Computed values

formula	symmetry	system	method	remark	cell volume per atom [Å3/atom]	experiment
tetragonal GeSiC	I-4m2, no. 119	-	GFN1-xTB (tight binding)	-	15.0	-
Ca2LaInS4	P2/m	-2.4% biaxial strain in the (001) plane	DFT-PBEsol	-	23.9	-
tetragonal Ba2IrHgN	P4/mmm, no. 123	-	DFT-r2SCAN	-	26.0	-
orthorhombic Mg2AuInS4	Pmm2, no. 25	-	DFT-PBEsol	-	23.4	-
tetragonal SrCu2O2	I41/amd, no. 141	(110) in-plane biaxial strain of +0.5%	DFT-r2SCAN	-	14.7	-
VPd4Au3	Fmmm	-	DFT-r2SCAN	-	15.8	-
orthorhombic Mg2TiSiN4	Pmn21, no. 31	-	DFT-HSE06	-	11.4	-
trigonal SrZn2Sb2	P-3m1, no. 164	+1.2% [1-100] uniaxial strain	DFT-r2SCAN	-	27.4	unstrained SrZn2Sb2 (P-3m1): volume = 27.06 Å³/atom (diffraction)
rhombohedral CdMn3Se2Te2	R3m, no. 160	pressurized to 1.5 GPa	DFT-HSE06	not the ground state	29.3	-
tetragonal Sr2Zn4GeSi3	P-4m2, no. 115	-	DFT-PBEsol	-	18.9	-
In4SeS	R-3m	-	DFT-r2SCAN	-	26.5	-
C2H5N7O4	P21/c	at 1.5 GPa	CHGNet 0.3.0+D3(BJ) (machine-learned potential)	doubtful: it relaxed to a cell whose proportions differ from the given one's by over 8%	8.7	C2H5N7O4 (P21/c) at ambient pressure: volume = 9.37 Å³/atom (153 K, diffraction)